- InAlO3 (R3): SevenNet-0 (machine-learned potential) enthalpy of formation -2.19 eV per atom
- (110) 3C-aluminum nitride surface, film thickness 6.2 Å: LAK calculated smallest direct gap 3.261 eV [experimental value: AlN (F-43m): smallest direct gap = 5.93 eV (film, spectroscopic ellipsometry)]
- karelianite (vanadium sesquioxide), (0001) slab, film thickness 9.5 Å: GGA-PBEsol magnetization M 0.54 μB per atom
- Mn2CoAuAl4 (Pmmm): GGA-PBEsol volume per atom 13.1 Å³ per atom
- AlB2-type TiB2 (P6/mmm), (11-20) surface, 6.0 Å film: GGA-PBEsol work function 4.70 eV [experimental value: TiB2 (P6/mmm): work function = 3.95 eV (Richardson constant A = 35 A/cm2/K2, thermionic emission)]
- Fe2CoPd (P4/mmm): GGA-PBEsol bulk modulus B_0 193 GPa
- Li4Zn3CdP4 (P-43m): PET-OMAD-S+D3(BJ) (machine-learned potential) transverse sound velocity v_t of the polycrystalline aggregate 3.541 km/s, Debye temperature (elastic) 470.0 K
- MoP, (10-10) film, about 8 Å thick: GGA-PBEsol work function 4.84 eV